PET-OMat-S (machine-learned potential) run on V9Ti2Re in Cmmm, +3% biaxial strain in the (010) plane, other dimensions held (remark: without LO-TO splitting) finished: ω_max(Γ) = 241 cm^-1
r2SCAN+D3(BJ) run on Sr2TeBr2 in #166 (remark: without LO-TO splitting) finished: ω_max(Γ) = 162 cm^-1
SevenNet-l3i5 (machine-learned potential) run on RbLiI2O6 in Pm (remark: without LO-TO splitting) finished: ω_max(Γ) = 786 cm^-1
DFT (PBEsol) run on SnHgS2 in R-3m (remark: without LO-TO splitting) finished: ω_max(Γ) = 336 cm^-1
DFT (PBEsol) run on Y2PtAg in #38 (remark: without LO-TO splitting) finished: ω_max(Γ) = 181 cm^-1
DFT (r2SCAN) run on KGaBr3 in #12, in the unit cell of RbGaBr3 (remark: without LO-TO splitting) finished: ω_max(Γ) = 309 cm^-1
DFT (r2SCAN) run on wurtzite BP in P63mc, +0.8% uniaxial strain along [0001] (remark: without LO-TO splitting) finished: ω_max(Γ) = 815 cm^-1 [measured: unstrained BP (zinc blende, F-43m): highest zone-centre phonon = 794 cm⁻¹ (300 K, Raman scattering)]
DFT (r2SCAN) run on BeCd2O3 in Imm2 (remark: without LO-TO splitting) finished: ω_max(Γ) = 762 cm^-1
r2SCAN+D3(BJ) run on AgNCO in P21/m, -4.5% uniaxial strain along [100], other dimensions held (remark: without LO-TO splitting) finished: ω_max(Γ) = 2255 cm^-1 [measured: unstrained AgNCO (P21/m): highest zone-centre phonon = 2152 cm⁻¹ (powder, FT-IR absorption)]
DFT (r2SCAN) run on In2Al3PAs4 in #119 (remark: without LO-TO splitting) finished: ω_max(Γ) = 412 cm^-1
DFT (PBEsol) run on BaZnO2 in #63, (010)-plane biaxial strain: +3% (remark: without LO-TO splitting) finished: ω_max(Γ) = 607 cm^-1
DFT (r2SCAN) run on Si2SnGe in #9, uniaxial ε_[001] = +2%, ε_⊥ = 0 (remark: without LO-TO splitting) finished: ω_max(Γ) = 464 cm^-1
DFT-LDA run on Kr in #194, under an applied pressure of 1 GPa (remark: without LO-TO splitting) finished: ω_max(Γ) = 87 cm^-1
DFT (r2SCAN) run on LaPtSn in #187, (11-20) plane strained biaxially by -3.6%, remaining dimensions unchanged (remark: without LO-TO splitting) finished: ω_max(Γ) = 197 cm^-1
PET-OMat-S (machine-learned potential) run on Y2RuPdZn in #44, in the unit cell of Y2RuNiZn (remark: without LO-TO splitting) finished: ω_max(Γ) = 251 cm^-1
SevenNet-0 (machine-learned potential) run on Cs3SO4F in #215 (remark: without LO-TO splitting) finished: ω_max(Γ) = 993 cm^-1
r2SCAN+D3(BJ) run on HfZrS3Te in #156 (remark: without LO-TO splitting) finished: ω_max(Γ) = 334 cm^-1
DFT (r2SCAN) run on BaIrGeO6 in #149 (remark: not the ground state; without LO-TO splitting) finished: ω_max(Γ) = 727 cm^-1
MACE-MPA-0 (machine-learned potential) run on Li2GaScO4 in #10 (remark: without LO-TO splitting) finished: ω_max(Γ) = 567 cm^-1
DFT (r2SCAN) run on NbO in #166 (remark: without LO-TO splitting) finished: ω_max(Γ) = 409 cm^-1
PET-OMat-S (machine-learned potential) run on CsGeBr3 in #62 (remark: without LO-TO splitting) finished: ω_max(Γ) = 191 cm^-1 [measured: CsGeBr3 (R3m): highest zone-centre phonon = 160 cm⁻¹ (powder, unpolarised Raman)]
DFT (PBEsol) run on SrPbF6 in #225 (remark: without LO-TO splitting) finished: ω_max(Γ) = 549 cm^-1
DFT (r2SCAN) run on Na2YBiTe4 in #10, (100)-plane biaxial strain: -2% (remark: without LO-TO splitting) finished: ω_max(Γ) = 178 cm^-1
rVV10 run on Mg3Cu2ZnO6 in Pm (remark: without LO-TO splitting) finished: ω_max(Γ) = 651 cm^-1
DFT (r2SCAN) run on Ba4TeSe3 in #166 (remark: without LO-TO splitting) finished: ω_max(Γ) = 158 cm^-1
DFT (r2SCAN) run on ZrGeO4 in #141 (remark: without LO-TO splitting) finished: ω_max(Γ) = 909 cm^-1 [measured: ZrGeO4 (I41/a): highest zone-centre phonon = 802 cm⁻¹ (powder, Raman spectroscopy)]
DFT (r2SCAN) run on HfMnAu4 in #12, shear strain of +3% between the [010] and [100] directions (remark: without LO-TO splitting) finished: ω_max(Γ) = 187 cm^-1
MACE-MPA-0 (machine-learned potential) run on Y2Ru3Cu in #166 (remark: without LO-TO splitting) finished: ω_max(Γ) = 238 cm^-1
DFT (r2SCAN) run on Sr4SnTe5 in #139 (remark: without LO-TO splitting) finished: ω_max(Γ) = 141 cm^-1
r2SCAN+D3(BJ) run on TaO2At in Cmcm (remark: without LO-TO splitting) finished: ω_max(Γ) = 771 cm^-1
hybrid DFT (HSE06) run on BaAgAuF6 in #5 (remark: doubtful: this method may have relaxed the cell to another structure than the given one; without LO-TO splitting) finished: ω_max(Γ) = 628 cm^-1
PET-OMat-S (machine-learned potential) run on Cd5SnS4Te2 in #156, in the unit cell of Cd5ZnS4Te2 (remark: without LO-TO splitting) finished: ω_max(Γ) = 294 cm^-1